Computed values

Mo4SnS6Se4 (P3m1) (at 0.5 GPa) was studied in r2SCAN+rVV10, where its DOS within ~0.4 eV of EF equals 0.440 states/eV per atom. Within r2SCAN, PbHg2ZnTe4 (No. 160) is found to have an average volume per atom of 28.6 Å3/atom. Ta2Sn (No. 194) was studied in SevenNet-0 (machine-learned potential), where its bulk modulus B0 equals 172 GPa. Within PBEsol, BaAsP2 (No. 2) is found to have a bulk modulus B0 of 45 GPa. Mg2Al2MnS6 (C2/m) was studied in r2SCAN, where its avg. NN distance at the Al site (6 neighbors) equals 2.434 Å. Within HISS, V2Au (C2/m) (+1% biaxial strain in the (100) plane, other dimensions held) is found to have a DOS within ~0.2 eV of EF of 0.514 states/eV per atom, a strain energy per atom of 3.664 meV per atom and an average in-plane stress (tensile positive) of 4.047 GPa. Within r2SCAN, Pt3CuGe6 (No. 166) (uniaxially strained by +3% along [0001], zero transverse strain) is found to have a DOS within ~0.2 eV of EF of 0.334 states/eV per atom, a strain energy per atom of 9.968 meV per atom and a σ_uniaxial (tensile > 0) of 6.014 GPa. Sr4CuAg3Zn2 (No. 8) was studied in r2SCAN, where its DOS within ~0.2 eV of EF equals 0.469 states/eV per atom. Within PBEsol+DMFT, Rh5Co (No. 164) is found to have a max. long-lived d moment (PM state) of 0.959 Bohr magnetons, a largest equal-time local magnetic moment of any d shell of 1.748 Bohr magnetons and a quasiparticle mass enhancement of 1.623. Ag3Cu2NiSb2 (No. 160) was studied in SevenNet-l3i5 (machine-learned potential) (remark: without LO-TO splitting), where its highest optical phonon frequency at Γ equals 162 1/cm. Ga2TeS (No. 160) (-3% uniaxial deformation along [1-100]) was studied in sX-LDA, where its calculated bandgap energy equals 0.88 eV. In3Te2 (No. 166) was studied in PET-MAD-S 1.6 (machine-learned potential), where its shear modulus (VRH average) equals 16.52 GPa, its Young's modulus E in the Hill approximation equals 42.07 GPa, its elastic constant C11 equals 54.60 GPa, its elastic constant C12 equals 18.16 GPa, its elastic constant C13 equals 22.30 GPa and its elastic constant C33 equals 43.89 GPa. Within rev-vdW-DF2, W5Se8Te2 (No. 156) (using the Pt5Se8Te2 cell parameters) is found to have a DOS within ~0.4 eV of EF of 0.974 states/eV per atom. As measured, unstrained CsAuBr3 (distorted perovskite, I4/mmm) has an optical gap of 1.6 eV (optical reflectivity). tetragonal CsAuBr3 perovskite (under biaxial strain of -1.6% in the (001) plane) was studied in HSE06@PBE, where its calculated minimum direct energy gap equals 0.893 eV. TiPd7 (No. 225) (P = 3 GPa) was studied in GFN1-xTB (tight binding), where its longitudinal sound velocity vl (polycrystalline) equals 4.468 km/s, its S-wave velocity of the polycrystalline material equals 1.976 km/s and its elastic Debye temperature θD equals 268.0 K. Within r2SCAN, TaNbFe (No. 69) is found to have an E_form of 0.08 eV per atom. GaBN2 (No. 115) was studied in r2SCAN, where its me* equals 0.46 mₑ. Within HSE06, Ba2WCuO6 (I4/mmm) is found to have a calculated bandgap energy of 2.97 eV. C4H12F4O2Te2Pb2 (No. 2) (P = 4.5 GPa) was studied in r2SCAN+rVV10, where its me* equals 0.75 mₑ. Within HSE06+D3(BJ), NbTe2 (Fmm2) is found to have a DOS within ~0.2 eV of EF of 0.665 states/eV per atom and an avg. Fermi velocity vF of 3.478 10⁵ m/s. HfSnO4 (No. 115) was studied in MS2 (remark: doubtful: it includes the strain energy of another functional's geometry), where its E_form equals -2.55 eV per atom. Measurements on HfFe2 (Fd-3m) find a saturation moment per atom of 0.973 μB (MgCu2 type). HfFe2 (No. 227) was studied in PBEsol+SOC, where its magnetic moment equals 1.00 Bohr magnetons per atom. Within r2SCAN, Y6CSb2S3 (C2/m) is found to have an average volume per atom of 24.2 Å3/atom. Within r2SCAN+D3(BJ), FeN3O3Br (No. 186) (remark: doubtful) is found to have a me* of 6.60 mₑ. Within rVV10, monoclinic benzene (C6H6) (P = 2 GPa) (remark: doubtful) is found to have a reciprocal of the direction-averaged inverse hole effective mass of 2.023 mₑ. Experiment gives unstrained Ta2Co (I4/mcm) a volume of 15.49 Å³/atom (diffraction). Ta2Co (I4/mcm) (-1.5% uniaxial strain along [110]) was studied in PBEsol, where its average volume per atom equals 15.0 Å3/atom. Sc2Rh6B (No. 225) was studied in PET-MAD-S 1.6 (machine-learned potential), where its average volume per atom equals 14.1 Å3/atom. Cs2InCl5 (No. 123) was studied in TPSS (remark: doubtful: it includes the strain energy of another functional's geometry), where its E_form equals -1.67 eV per atom. U2RhC2 (No. 139) was studied in MACE-MPA-0 (machine-learned potential), where its average volume per atom equals 14.8 Å3/atom. Within HSE06+D3, Al6Se5S (P3m1) (at 0.5 GPa) is found to have a me* of 0.47 mₑ. Sc4SiGeS2 (No. 65) was studied in PET-MAD-S 1.6 (machine-learned potential), where its shear modulus (VRH average) equals 55.82 GPa, its Young's modulus E in the Hill approximation equals 136.5 GPa, its Hill-averaged Poisson ratio equals 0.223, its longitudinal sound velocity vl (polycrystalline) equals 6.508 km/s, its S-wave velocity of the polycrystalline material equals 3.886 km/s and its elastic Debye temperature θD equals 476.9 K. CoPtNiGa (No. 129) was studied in MACE-MPA-0 (machine-learned potential) (remark: without LO-TO splitting), where its highest optical phonon frequency at Γ equals 217 1/cm.